Simulation summary

evGW0 from r2SCAN gives M'-O4TaY (P2/c, #13) an E_g^dir (evGW₀) of 7.02 eV. Measurements on O4TaY (C2/c) find a band gap of 5.0 eV (transmittance).

evGW0 from PBE gives LiO3RbSn2 (R-3c, #167) an E_g^dir (evGW₀) of 3.35 eV.

evGW0 from r2SCAN predicts that cubic Br3CsSn has an E_g^dir (evGW₀) of 1.27 eV.

evGW0 from r2SCAN predicts that GaKSi (P63/mmc, #194) has an E_g^dir (evGW₀) of 1.02 eV.

evGW0 from r2SCAN predicts that As3Sr2Zn2 (C2/m, #12) has an E_g^dir (evGW₀) of 0.95 eV.

evGW0 from r2SCAN gives Ge5Li4O12 (C2/c, #15) an E_g^dir (evGW₀) of 6.23 eV.

evGW0 from r2SCAN predicts that Tl2Te2Se (Pnma) has an E_g^dir (evGW₀) of 1.32 eV.

evGW0 from r2SCAN gives GeLi2O4Sr (I-42m, #121) an E_g^dir (evGW₀) of 7.58 eV.

evGW0 from r2SCAN predicts that NaO3V (P21/m, #11) has an E_g^dir (evGW₀) of 6.20 eV. Experiment gives NaO3V (C2/c) a band gap of 3.1 eV (powder, 295 K, diffuse reflectance).

evGW0 from PBE predicts that LiO2 (C2/m) has an E_g^dir (evGW₀) of 2.56 eV.

evGW0 from r2SCAN gives Ba2AgF7 (P-1) an E_g^dir (evGW₀) of 4.45 eV.

evGW0 from r2SCAN gives Br3IInK (Cc, #9) an E_g^dir (evGW₀) of 5.49 eV.